Calculated properties

Task: estimate the r2SCAN meta-GGA result for YCuF6 (R-3).
Answer: theoretical width of the largest electronic gap close to E_F 5.656 eV and theoretical HOMO-LUMO energy gap ΔE_HL 2.068 eV

Q: What does r²SCAN+D3(BJ) give for PtHf₂S₄Se₂ (P3m1, No. 156)?
A: The theoretical width of the largest electronic gap close to E_F is 0.709 eV and the theoretical HOMO-LUMO energy gap ΔE_HL is 0.709 eV.

Task: estimate the RS-DDH result for the neutral Ge_Sr defect in SrGeN₂ (I4̄2d, No. 122) (cell size N_atoms = 32).
Answer: theoretical width of the largest electronic gap close to E_F 2.784 eV and theoretical HOMO-LUMO energy gap ΔE_HL 2.784 eV

Q: What does DD-PBE0 give for the neutral Teᵢ defect in RbTe (rubidium telluride) (Pbam, No. 55) (cell size N_atoms = 32)?
A: The theoretical width of the largest electronic gap close to E_F is 1.925 eV and the theoretical HOMO-LUMO energy gap ΔE_HL is 1.925 eV.

Q: What does DFT (PBEsol) give for the neutral Va_Sr defect in Ca₂SrTeO₆ (R3̄, No. 148) (cell size N_atoms = 40)?
A: The theoretical width of the largest electronic gap close to E_F is 3.223 eV and the theoretical HOMO-LUMO energy gap ΔE_HL is 0.000 eV.

Task: estimate the HSE06 hybrid DFT result for a neutral Br vacancy in Rb2ReBr6 (Fm-3m) (36-atom cell) (remark: not the ground state; doubtful).
Answer: theoretical width of the largest electronic gap close to E_F 1.555 eV, theoretical HOMO-LUMO energy gap ΔE_HL 1.555 eV, net spin magnetization integrated over the cell 1 Bohr magnetons and maximum atom-resolved spin moment 3.359 Bohr magnetons

Task: estimate the DFT (PBEsol) result for the neutral Al_Ga defect in ordered Ga₀.₂₅Al₀.₇₅P (Pmm2, No. 25) (32-atom supercell under -0.75% (100) biaxial strain ({110} of the parent cubic lattice)).
Answer: theoretical width of the largest electronic gap close to E_F 1.360 eV and theoretical HOMO-LUMO energy gap ΔE_HL 1.360 eV

Q: What does HSE06 hybrid DFT give for Nb substituting for Cu in chalcopyrite CuAlSe2 (I-42d) (1 in 10)?
A: The theoretical width of the largest electronic gap close to E_F is 0.825 eV, the theoretical HOMO-LUMO energy gap ΔE_HL is 0.465 eV, the net spin magnetization integrated over the cell is 4 Bohr magnetons and the maximum atom-resolved spin moment is 2.264 Bohr magnetons.
As measured, undoped CuAlSe2 (chalcopyrite, I-42d) has a band gap of 2.67 eV (298 K).

Q: What does r²SCAN+rVV10 give for the As_O defect in SbFeO₂F₂ (C2/c, No. 15) (1 of 12 replaced) (remark: doubtful: the moment doesn't fit the electron count, so bands are partly filled on this k-mesh)?
A: The theoretical width of the largest electronic gap close to E_F is 0.758 eV and the theoretical HOMO-LUMO energy gap ΔE_HL is 0.000 eV.

Task: estimate the Hartree-Fock result for the Hf_V defect in zirconium pyrovanadate (Pa3̄, No. 205) (1 of 8 replaced) (remark: doubtful).
Answer: theoretical width of the largest electronic gap close to E_F 6.264 eV
Experimentally, undoped ZrV2O7 (Pa-3) has an optical gap of 2.05 eV (ceramic, 298 K, UV-vis absorption).

Task: estimate the HSE06 hybrid DFT result for a neutral H vacancy in Cs2NaScH6 (Fm-3m) (40-atom cell).
Answer: theoretical width of the largest electronic gap close to E_F 2.956 eV, theoretical HOMO-LUMO energy gap ΔE_HL 1.110 eV, net spin magnetization integrated over the cell 1 Bohr magnetons and maximum atom-resolved spin moment 0.155 Bohr magnetons

Q: What does HSE06 hybrid DFT give for the Sn_Zn defect in wurtzite zinc monoselenide (1 of 18 replaced)?
A: The theoretical width of the largest electronic gap close to E_F is 1.234 eV and the theoretical HOMO-LUMO energy gap ΔE_HL is 1.234 eV.
In the lab, undoped ZnSe (wurtzite, P63mc) shows a band gap of 2.8 eV (300 K, direct).

Task: estimate the DFT-LDA result for the Ga_Zn defect in ordered Mg₀.₇₅Zn₀.₂₅O (Imm2, No. 44) (1 of 4 replaced).
Answer: theoretical width of the largest electronic gap close to E_F 1.869 eV and theoretical HOMO-LUMO energy gap ΔE_HL 0.000 eV

Task: estimate the DD-r²SCANH result for the Li_Si defect in stishovite (silicon(IV) oxide) (P4₂/mnm, No. 136) (1 of 8 replaced).
Answer: theoretical width of the largest electronic gap close to E_F 6.369 eV, theoretical HOMO-LUMO energy gap ΔE_HL 0.000 eV, net spin magnetization integrated over the cell 3 Bohr magnetons and maximum atom-resolved spin moment 0.365 Bohr magnetons
When undoped SiO2 (P42/mnm) is measured, the optical gap is 8.75 eV (single crystal, 290 K, optical absorption threshold).

Q: What does HISS+SOC give for Ga₄HgSb₄Te (R3m, No. 160)?
A: The theoretical width of the largest electronic gap close to E_F is 0.518 eV and the theoretical HOMO-LUMO energy gap ΔE_HL is 0.518 eV.

Task: estimate the vdW-DF-cx result for silver tetracyanoborate (P4̄3m, No. 215).
Answer: theoretical width of the largest electronic gap close to E_F 4.341 eV and theoretical HOMO-LUMO energy gap ΔE_HL 4.341 eV